Simulation summary

When a sheet of SnGeSSe3 is calculated with DFT-HSE06 (remark: doubtful), the IP is 6.31 eV.
We ran SevenNet-0 (machine-learned potential) on MgHgSeTe (P3m1) and found that its Voigt–Reuss–Hill shear modulus is 9.84 GPa, its Hill Young's modulus EH is 27.19 GPa, its second-order elastic constant C11 is 47.39 GPa, its second-order elastic constant C12 is 32.28 GPa, its second-order elastic constant C13 is 30.82 GPa and its second-order elastic constant C33 is 65.18 GPa.
When Al3NPAs (Imm2) is calculated with DFT-PBEsol (remark: without LO-TO splitting), the highest Γ-point phonon frequency is 508 cm⁻¹.
When cubic perovskite CaMoO3 (Pm-3m) is calculated with PET-OMat-S (machine-learned potential) (remark: without LO-TO splitting), the highest Γ-point phonon frequency is 623 cm⁻¹.
When Hf6V8Fe8Si7 (Fm-3m) is calculated with DFT-PBE, the maximum local spin moment is 0.730 Bohr magnetons.
We ran MACE-MPA-0 (machine-learned potential) on GeTa4C4Sn (Imm2) (remark: without LO-TO splitting) and found that its highest Γ-point phonon frequency is 540 cm⁻¹.
When Sc2InAl2N5 (Immm) (at 4.5 GPa) is calculated with DFT (LDA), the calculated Eg is 1.28 eV.
We ran PET-MAD-S 1.6 (machine-learned potential) on AlTaO4 (P1) (ordered Cm structure with 62% unlike-atom pairs) and found that its relative energy E_rel (reference: Cmc21 ordering) is -51.31 meV atom⁻¹.
We ran SevenNet-l3i5 (machine-learned potential) on SrC2N2O2 (C2/c) and found that its Voigt–Reuss–Hill shear modulus is 14.95 GPa, its Hill Young's modulus EH is 38.57 GPa, its νH is 0.290, its isotropic aggregate VP is 4.374 km s⁻¹, its transverse acoustic velocity vT in polycrystalline form is 2.378 km s⁻¹ and its Debye temperature ΘD from the average sound velocity is 317.4 K.
When NiGe (P63/mmc) is calculated with DFT (LDA), the cell volume per atom is 13.2 Å^3/atom. As measured, NiGe (Pnma) has a volume of 13.40 Å³/atom (diffraction).
When MgHfSi2O7 (C2) (-2.4% equibiaxial strain in (010)) is calculated with DFT-PBE, the energy difference ΔE with respect to the unstrained lattice is 9.950 meV atom⁻¹ and the average in-plane stress (σxx + σyy)/2 (tensile > 0) is -5.663 GPa.
When FeIr (R-3m) (-3% equibiaxial strain in (0001)) is calculated with DFT-PBEsol, the maximum local spin moment is 2.377 Bohr magnetons, the energy difference ΔE with respect to the unstrained lattice is 53.21 meV atom⁻¹ and the average in-plane stress (σxx + σyy)/2 (tensile > 0) is -23.87 GPa.
When PdMg3 (Pm-3m) is calculated with PET-OMat-S (machine-learned potential), the cell volume per atom is 18.6 Å^3/atom. Measurements on PdMg3 (P63cm) find a volume of 19.39 Å³/atom (293 K, diffraction).
We ran DFT-PBEsol on Au3InSb (P2/m) and found that its mean density of states in a window of roughly ±0.2 eV centred on EF is 0.350 states/eV per atom.
When AuCuSnBi (P3m1) is calculated with SevenNet-l3i5 (machine-learned potential), the cell volume per atom is 22.8 Å^3/atom.
We ran DFT-PBE on Ni3Cu3Sn2 (Amm2) (-4.5% biaxial strain in the (001) plane) and found that its calculated Eg is 0.00 eV.
When A15 Mo3Ge is calculated with DFT-PBEsol, the mean density of states in a window of roughly ±0.2 eV centred on EF is 0.530 states/eV per atom.
We ran GFN1-xTB (tight binding) on In2GaAlN4 (Cm) (+1.6% equibiaxial strain in (001)) and found that its energy difference ΔE with respect to the unstrained lattice is 3.226 meV atom⁻¹ and its average in-plane stress (σxx + σyy)/2 (tensile > 0) is 2.139 GPa.
When InGaSe2 (P63mc) is calculated with vdW-DF-cx, the orientationally averaged effective hole mass (harmonic average) is 0.116 mₑ.
We ran PET-OMat-S (machine-learned potential) on Mn2Co2N (Cmmm) and found that its Voigt–Reuss–Hill shear modulus is 89.02 GPa, its Hill Young's modulus EH is 226.4 GPa, its νH is 0.272, its isotropic aggregate VP is 6.015 km s⁻¹, its transverse acoustic velocity vT in polycrystalline form is 3.367 km s⁻¹ and its Debye temperature ΘD from the average sound velocity is 514.1 K.
We ran DFT-PBE on alpha-CsCl and found that its volumetric mass density is 3.774 g/cm3, its average nearest-neighbor distance is 3.637 Å, its unit-cell parameter a is 4.200 Å and its Cl-site bond length averaged over the 8 nearest neighbours is 3.637 Å. When CsCl (Pm-3m) is measured, the density is 3.99 g/cm³ (CsCl type, 293 K, X-ray density) and a = 4.123 Å.
We ran DFT-r2SCAN on CaCdCr4O8 (Pmmn) and found that its maximum local spin moment is 2.850 Bohr magnetons.
When In5PAs4 (I-4) (-3% uniaxial strain along [100], other dimensions held) is calculated with PBE+D3(BJ), the energy difference ΔE with respect to the unstrained lattice is 6.871 meV atom⁻¹ and the longitudinal stress in uniaxial tension (+) or compression (−) is -2.664 GPa.
When TiSSe (P3m1) is calculated with PBE+D3(BJ), the volumetric mass density is 4.569 g/cm3, the average nearest-neighbor distance is 2.460 Å, the unit-cell parameter a is 3.417 Å, the c lattice constant is 28.56 Å and the Ti-site bond length averaged over the 6 nearest neighbours is 2.476 Å.
We ran GLLB-SC on defect chalcopyrite ZnGa2S4 and found that its calculated Eg is 3.99 eV.
We ran EAM (force field) on WMo7 (P2/m) (-1.2% equibiaxial strain in (100)) and found that its energy difference ΔE with respect to the unstrained lattice is 6.501 meV atom⁻¹ and its average in-plane stress (σxx + σyy)/2 (tensile > 0) is -5.575 GPa.
When Ge2STe (R-3m) is calculated with DFT-PBEsol, the cell volume per atom is 22.2 Å^3/atom.
When InGaSb2 (P3m1) (-1% equibiaxial strain in (10-10)) is calculated with DFT-PBEsol, the c lattice constant is 7.278 Å, the volumetric mass density is 5.702 g/cm3, the average nearest-neighbor distance is 2.683 Å, the minimum distance from Ga to its nearest neighbors is 2.641 Å, the first-shell Ga bond distance (max.) is 2.700 Å and the lattice strain Δd/d0 of the (10-10) planes is 0.693 %.
When LiFeSO4 (Cmcm) is calculated with PBE+U, the unit-cell parameter a is 6.041 Å, the b lattice parameter is 8.681 Å and the c lattice constant is 6.062 Å.
We ran DFT-r2SCAN on YGa4AlN6 (Cm) and found that its wavenumber of the lowest-lying optical phonon at the Brillouin zone centre (negative if imaginary) is 142.9 cm⁻¹, its mean electronic dielectric constant ε∞ is 5.458 and its isotropically averaged refractive index n(λ → ∞) is 2.336.
When h-BN (P63/mmc) (-2.4% biaxial strain in the (0001) plane) is calculated with DFT (LDA), the cell volume per atom is 8.0 Å^3/atom. Experiment gives unstrained BN (P63/mmc) a volume of 9.04 Å³/atom (diffraction).
We ran DFT-r2SCAN on RuPt (P4/mmm) (-1.6% equibiaxial strain in (001)) and found that its wavenumber of the lowest-lying optical phonon at the Brillouin zone centre (negative if imaginary) is 155.6 cm⁻¹.